{"formula": "rhombohedral KBiSTe", "sg": "R3m", "xc": "DFT-r2SCAN", "average volume per atom [Å3/atom]": 32.0}
{"formula": "Pd2AuZn6", "sg": "P-62m", "xc": "DFT-PBEsol", "resistivity ρ at 300 K [μΩ cm]": 10.1}
{"formula": "BaAu5Zn", "sg": "I-4m2", "xc": "DFT-HSE06", "enthalpy of formation [eV per atom]": -0.38}
{"formula": "monoclinic ordered Cs1.5Rb0.5AuP", "sg": "Pm", "xc": "DFT-HSE06", "remark": "doubtful", "electron band mass [m_e]": 0.43}
{"formula": "tetragonal Cu2CdI4", "sg": "I-42m", "xc": "DSH", "calculated electronic band gap [eV]": 3.78}
{"formula": "trigonal FrRbAg2Te2", "sg": "P-3m1", "xc": "DFT-r2SCAN", "average volume per atom [Å3/atom]": 36.8}
{"formula": "cubic VFeSb", "xc": "AM05", "enthalpy of formation [eV per atom]": -0.24}
{"formula": "EuSrSb2As2", "sg": "Pm", "xc": "PBEsol+SOC", "average DOS within approximately ±0.2 eV of the Fermi level [states/eV per atom]": 0.840, "highest spin magnetic moment among all atomic sites [μB]": 6.423, "largest orbital moment magnitude on any atom [μB]": 0.395}
{"formula": "orthorhombic Na2AgCl3", "sg": "Immm", "case": "-2% (001) biaxial strain", "xc": "DFT-HSE06", "remark": "without LO-TO splitting", "highest phonon wavenumber at q = 0 (without LO–TO splitting) [cm⁻¹]": 206}
{"formula": "VPt3", "sg": "Pm-3m", "xc": "r2SCAN+SOC", "remark": "doubtful", "net magnetization [μB/atom]": 0.34, "measured": "saturation moment per atom = 0.025 μB (4.2 K, high-field magnetization to 150 kOe)"}
{"formula": "Pd3Au", "sg": "I4/mmm", "case": "-2.25% biaxial strain in the (100) plane", "xc": "HSE12", "remark": "without LO-TO splitting", "highest phonon wavenumber at q = 0 (without LO–TO splitting) [cm⁻¹]": 194}
{"formula": "orthorhombic Rh2CdLi3", "sg": "Cmmm", "xc": "DFT-r2SCAN", "enthalpy of formation [eV per atom]": -0.19}
{"formula": "tetragonal Ca2AgSn", "sg": "P4/mmm", "xc": "r2SCAN+SOC", "remark": "doubtful", "avg. Fermi velocity v_F [10⁵ m/s]": 7.215}
{"formula": "1T-NbTe2", "sg": "P-3m1", "case": "-0.5% uniaxial strain along [1-100]", "xc": "r2SCAN+D3(BJ)", "remark": "without LO-TO splitting", "highest phonon wavenumber at q = 0 (without LO–TO splitting) [cm⁻¹]": 266, "measured": "unstrained NbTe2 (monoclinic distorted 1T, C2/m): highest zone-centre phonon = 254.1 cm⁻¹ (Raman spectroscopy)"}
{"formula": "zircon-type ScVO4", "sg": "I41/amd", "xc": "DD-r2SCANH", "calculated electronic band gap [eV]": 4.69, "measured": "optical gap = 3.49 eV (77 K, lowest band of the luminescence excitation spectrum)"}
{"formula": "tetragonal MgAgZn2Se4", "sg": "I-42m", "xc": "MS0", "remark": "doubtful: the average over energy may be far from the value at the Fermi level itself, and can even change the other way", "average DOS within approximately ±0.2 eV of the Fermi level [states/eV per atom]": 0.588}
{"formula": "Heusler Ni2CuSb", "xc": "DFT-HSE06", "lowest q = 0 optical phonon frequency ν_opt (minus sign if imaginary) [cm⁻¹]": 158.9}
{"formula": "tetragonal BeAg2TiS4", "sg": "I-42m", "case": "uniaxial strain ∥ [100]: -2%", "xc": "TPSSh", "average volume per atom [Å3/atom]": 20.3}
{"formula": "fluorite-type SrCl2", "sg": "Fm-3m", "xc": "DFT-HSE06", "calculated electronic band gap [eV]": 6.58, "measured": "band gap = 7.5 eV"}
{"formula": "orthorhombic BeZn3S2Se2", "sg": "Cmm2", "case": "-0.5% (001) biaxial strain", "xc": "DFT-HSE06", "calculated electronic band gap [eV]": 3.28}
{"formula": "ZrSi5C6", "sg": "R3", "xc": "PET-OMAD-S (machine-learned potential)", "remark": "without LO-TO splitting", "highest phonon wavenumber at q = 0 (without LO–TO splitting) [cm⁻¹]": 855}
{"formula": "Gd5ScTeO12", "sg": "P1", "xc": "DFT-PBEsol", "v_L (polycrystal) [km s⁻¹]": 5.587, "isotropic aggregate V_S [km s⁻¹]": 2.967, "θ_D from the mean sound velocity [K]": 414.1}
{"formula": "rhombohedral Ba2AuAs", "sg": "R3m", "xc": "DFT-PBEsol", "remark": "without LO-TO splitting", "highest phonon wavenumber at q = 0 (without LO–TO splitting) [cm⁻¹]": 135}
{"formula": "monoclinic MgZnCd5Te7", "sg": "Cm", "xc": "OFR2", "electron band mass [m_e]": 0.10}